Computed values

1. GaSe [I4/mcm]: PBEsol volume 22.2 Å³/atom; vs experimental value: GaSe (P63/mmc): volume 24.13 Å³/atom (diffraction)
2. YGaAl2O6 [R3], in the ScGaAl2O6 lattice: PBEsol mean distance to the nearest neighbour 1.905 Å, mean distance from the Y site to its 6 nearest neighbours 2.262 Å
3. NaSrMnF6 [C2/c]: r2SCAN largest spin moment on one atom 3.740 μB
4. B2 FeAl, +2.4% (001) biaxial strain: LDA (remark: without LO-TO splitting) top optical phonon 356 cm-1
5. P2S3 [Pnma], in the P2Se3 lattice: PBE+D3(BJ) mean electron mass 0.37 m_e
6. MnVSi2 [P21], -2.4% uniaxial strain along [010]: MACE-MPA-0 (machine-learned potential) energy relative to the unstrained cell 5.787 meV/atom, uniaxial stress, positive in tension -6.255 GPa
7. CsCl-type AlIr: r2SCAN (remark: doubtful) density of states within about 0.2 eV of the Fermi level 0.233 states/eV per atom
8. ordered Cd0.5Zn0.5Te [P3m1]: PBEsol shear modulus (Hill average) 17.17 GPa, Young's modulus (Hill average) 45.62 GPa, elastic constant C11 66.84 GPa, elastic constant C12 33.45 GPa, elastic constant C13 28.16 GPa
9. ordered In0.5Al0.5N [P3m1]: LDA (remark: doubtful: it includes the strain energy of another functional's geometry) energy relative to the I-42d structure 89.90 meV/atom
10. Ge2Sn2S3Se [Pm], at 4 GPa: PBEsol volume 20.8 Å³/atom
11. ordered Ta0.5Nb0.5Co3 [P4/mmm], +1.2% (100) biaxial strain: SevenNet-0 (machine-learned potential) energy relative to the unstrained cell 1.892 meV/atom, mean in-plane stress, positive in tension 1.997 GPa
12. orthorhombic SiSe2: PBEsol+D3(BJ) hole mass (harmonic mean over directions) 1.282 m_e
13. TiOCl [Pmmn], +1.5% biaxial strain in the (001) plane: r2SCAN density of states within about 0.2 eV of the Fermi level 0.540 states/eV per atom
14. La6AlSn [P4/mmm]: PBE elastic constant C33 63.29 GPa, elastic constant C44 30.53 GPa
15. In4Al2N3P3 [Cm], [010], [100] shear strain component = +4.5%: PBE computed band gap 0.00 eV
16. Ge2ScGaTe5 [P3m1]: rev-vdW-DF2 energy of formation -0.42 eV/atom